Simulation summary

ordered Hf0.8Zr0.2S1.2Se0.8 (space group P3m1), 0.5 GPa by HSE06+D3 -> volume 23.4 Å³/atom
vanadium pentoxide (V2O5) (space group Pbam) by r²SCAN -> volume 13.6 Å³/atom; vs measured: V2O5 (Pmmn): volume 12.91 Å³/atom (diffraction)
Ru2NiAl3 (space group P4/mmm) by GGA-PBEsol -> volume 12.8 Å³/atom
Ag2CrGaO4 (space group C2/m) by GGA-PBEsol -> volume 11.8 Å³/atom
CsIrF6 (space group R-3m), +0.75% [0001] uniaxial strain by r²SCAN -> volume 18.3 Å³/atom
Ti3Pd5 (space group P4/mmm), 10 GPa by MEAM (force field) -> volume 14.4 Å³/atom
UPd2Sn3 (space group P6/mmm) by PET-OMat-S (machine-learned potential) (remark: not the ground state) -> volume 22.7 Å³/atom
ScFe2Ga4 (space group I4/mmm) by GGA-PBEsol -> volume 14.1 Å³/atom
CaBiSe2Br (space group C2/m), -0.75% biaxial strain in the (001) plane by r²SCAN -> volume 30.4 Å³/atom
C2H5N3O3 (space group Cc), 4 GPa by r2SCAN+rVV10 -> volume 7.1 Å³/atom; vs measured: C2H5N3O3 (Cc) at ambient pressure: volume 8.42 Å³/atom (77 K, diffraction)
W2VSnS8 (space group Imm2) by rev-vdW-DF2 -> volume 18.9 Å³/atom
NbFeBC (space group P4/nmm) by GGA-PBEsol -> volume 9.7 Å³/atom
Na2ZnSnSe4 (space group I-42m), 4 GPa by MACE-MPA-0 (machine-learned potential) -> volume 22.6 Å³/atom
KRhS2 (space group R3m) by GGA-PBEsol -> volume 19.6 Å³/atom
Ru2CoNiAl4 (space group Immm) by r²SCAN -> volume 12.4 Å³/atom
CaAg2Se4 (space group I41/a), at 3 GPa by PET-MAD-S 1.6 (machine-learned potential) (remark: doubtful: it relaxed to a cell whose proportions differ from the given one's by over 8%) -> volume 23.6 Å³/atom
tin diselenide (SnSe2) (space group R-3m) by DFT-LDA -> volume 24.9 Å³/atom; vs measured: SnSe2 (P-3m1): volume 25.64 Å³/atom (diffraction)
Ni8Zn (space group I4/mmm) by GGA-PBEsol -> volume 10.6 Å³/atom
In8As7Sb (space group P-4m2), +3.6% biaxial strain in the (001) plane by HSE12 -> volume 29.9 Å³/atom
PoSe3 (space group Im-3m), +2.25% (001) biaxial strain by PET-MAD-S 1.6 (machine-learned potential) -> volume 26.8 Å³/atom
Mo3Si4C7 (space group R3m), 10 GPa by GGA-PBEsol -> volume 10.8 Å³/atom
Lu3CAs (space group Cmcm) by HSE -> volume 20.2 Å³/atom
Cr2MoNb2N5 (space group P1) by GGA-PBEsol -> volume 9.6 Å³/atom
Cr6O (space group P-31m) by GGA-PBEsol -> volume 10.6 Å³/atom
Ni4Co2AuIn3 (space group Pm) by SevenNet-l3i5 (machine-learned potential) -> volume 15.8 Å³/atom
ordered In0.4Ga0.6As0.8Sb0.2 (space group I-4m2), +2% [100] uniaxial strain by r²SCAN -> volume 26.4 Å³/atom
Sc2Pd2Pb (space group P4/mbm), -3% (110) biaxial strain by HSE -> volume 18.9 Å³/atom
NiAs-type scandium monotelluride, -1.5% (10-10) biaxial strain by LAK -> volume 26.4 Å³/atom
Au5Ag4Sb (space group P3m1), 8 GPa by HSE -> volume 19.3 Å³/atom
C16H28CuN2O2 (space group C2/c), -2.25% biaxial strain in the (100) plane by HSE06+D3 -> volume 8.5 Å³/atom; vs measured: unstrained C16H28CuN2O2 (C2/c): volume 9.14 Å³/atom (173 K, diffraction)
In4As (space group P-3m1) by GGA-PBEsol -> volume 24.2 Å³/atom
ZnGaAsS (space group R3m), +0.8% (0001) biaxial strain by r2SCAN+D3(BJ)-ATM -> volume 21.3 Å³/atom